First-principles data

Calculations on hafnium nitride in P63/mmc with SevenNet-0 (machine-learned potential) yield a V/N of 12 Å3/atom. As measured, HfN (Fm-3m) has a volume of 11.53 Å³/atom (diffraction).

With DFT-r2SCAN, we obtain for YLu2AlLa12O4 in Pmm2 a V/N of 27 Å3/atom.

With DFT-PBEsol, we obtain for RuZn3Cd3 in C2/m a V/N of 17 Å3/atom.

With r²SCAN+rVV10, we obtain for Li3Lu3SeS5 in Cm a V/N of 20 Å3/atom.

With DFT-PBEsol, we obtain for Y4Fe4InGa in C2/m a V/N of 19 Å3/atom.

Calculations on Zr8CN2 in C2/m with r²SCAN+D3(BJ) yield a V/N of 18 Å3/atom.

With DFT-PBEsol, we obtain for Na2Sb2Se3S in Pm a V/N of 25 Å3/atom.

With DFT-PBEsol, we obtain for Co2AgAl4 in R-3m a V/N of 14 Å3/atom.